Calculated properties

Formula  Space group  Case  experimental value  Functional  Remark  Result
double perovskite Cs<sub>2</sub>NaInCl<sub>6</sub>  -  (110) surface plane, t<sub>film</sub> = 11.1 Å  -  PBEsol+D3  -  conduction band minimum below the vacuum level 3.9 eV
Mg6SiSn2  Immm  -  -  PBEsol  -  ρ<sub>calc</sub> 3.164 g/cm3; average nearest-neighbor distance 2.796 Å; lattice constant a 4.674 Å; unit-cell edge length b 6.607 Å; c 13.98 Å; average distance between Sn and its 8 nearest neighbours 2.899 Å
CsAg<sub>3</sub>S<sub>2</sub>  C2/m, No. 12  -  -  r2SCAN  -  enthalpy of formation -0.5 eV per atom
half-Heusler TiPtGe  F-43m  -  a = 5.935 Å (powder, diffraction)  PBEsol  -  lattice constant a 5.920 Å; ρ<sub>calc</sub> 10.10 g/cm3; average nearest-neighbor distance 2.563 Å; average distance between Ge and its 4 nearest neighbours 2.563 Å
InBSb2  P-4m2  Ge substituting for In, 1 in 8  -  PBEsol  doubtful  density of states within about 0.4 eV of the Fermi energy 0.211 states/eV per atom
Sn<sub>2</sub>SSe  R-3m, No. 166  (11-20) surface plane, t<sub>film</sub> = 8.4 Å  -  HSEsol  -  conduction band minimum below the vacuum level 3.7 eV
HfZrSi2O8  I-4  neutral Hf-on-Si antisite (site 1 of 2), 24-atom cell  -  PBE  -  mean outward relaxation of the nearest neighbours around the defect 0.273 Å; max. displacement of host atoms 0.278 Å
PaIr<sub>3</sub>  P4/mmm, No. 123  Ru<sub>Ir</sub> (site 2 of 2), 1-in-24 doping, with +2.4% equibiaxial strain parallel to (001)  -  r2SCAN  -  substitution energy 0.5 eV
RuNbO4  Cmmm  (100) surface, 6.5 Å film  -  PBE  doubtful: it includes the strain energy of another functional's geometry  surface energy γ 0.8 J m-2
Sc<sub>2</sub>InGaO<sub>6</sub>  R3, No. 146  -  -  r2SCAN  -  total (electronic + ionic) dielectric constant 16
CoCu  P-6m2, No. 187  -  -  PBE  -  enthalpy of formation 0.2 eV per atom
GaAlO<sub>3</sub>  R3m, No. 160  sheet, 1 monolayer  -  PBE0@PBE  doubtful  valence band maximum below the vacuum level 7.8 eV